First-principles data

Task: estimate the HSE06+D3 result for C3H12InN (R3m) (at 3 GPa).
Answer: lattice parameter a 8.747 Å, lattice constant c 6.569 Å, theoretical density 2.025 g/cm^3, mean distance to the closest neighbouring atom 1.259 Å and In-site bond length averaged over the 3 nearest neighbours 1.713 Å

Q: What does r2SCAN+D3(BJ) give for Ta6Te3S (Amm2)?
A: The lattice parameter a is 4.824 Å, the cell parameter along the b axis is 4.832 Å, the lattice constant c is 18.38 Å, the theoretical density is 11.63 g/cm^3, the mean distance to the closest neighbouring atom is 2.745 Å and the shortest bond length from Ta to its first coordination sphere is 2.559 Å.

In the lab, LiO3 (Imm2) shows a = 3.053, b = 4.931, c = 5.197 Å (diffraction, on the paper's own axes).
Task: estimate the r2SCAN meta-GGA result for LiO3 (Imm2).
Answer: lattice parameter a 2.723 Å, cell parameter along the b axis 4.982 Å, lattice constant c 5.449 Å, theoretical density 2.468 g/cm^3, mean distance to the closest neighbouring atom 1.538 Å and shortest bond length from Li to its first coordination sphere 2.097 Å

Task: estimate the r2SCAN meta-GGA result for tetragonal TiNi4Al5 (P4/mmm).
Answer: lattice parameter a 2.858 Å, lattice constant c 15.38 Å, theoretical density 5.516 g/cm^3, mean distance to the closest neighbouring atom 2.510 Å, shortest bond length from Al to its first coordination sphere 2.475 Å and maximum distance from Al to its first-shell neighbors 2.479 Å